DFT results

compound	symmetry	system	method	remark	result	experiment
Zn and Mo co-doped wurtzite AlN (37.5% and 12.5% of cation sites, respectively)	-	fully relaxed, single Al24Zn18Mo6N48 SQS	DFT-r2SCAN	not checked against measurements; only r2SCAN+rVV10 found the lowest electronic state; an electronic state is unsure	a-axis length 3.208 Å; c 5.116 Å	-
CrB-type nickel monoboride	-	-	DFT-r2SCAN	-	unit cell dimension a 2.9183 Å; unit cell dimension b 7.3053 Å; lattice constant c 2.9629 Å	a = 2.93 Å (oC8, on the paper's own axes)
Cu2ZrIn	Fm-3m	-	RPBE	-	unit cell dimension a 6.504 Å	a = 6.37 Å (diffraction)
wurtzite Al0.67Sc0.33N alloyed with Y at 8.33% of the cation sites	-	(0001) film, biaxial strain ε = +1%, one quasi-random cation arrangement in an Al28Sc16Y4N48 cell	r2SCAN+rVV10	not checked against measurements	a-axis length 3.360 Å; c 4.951 Å	-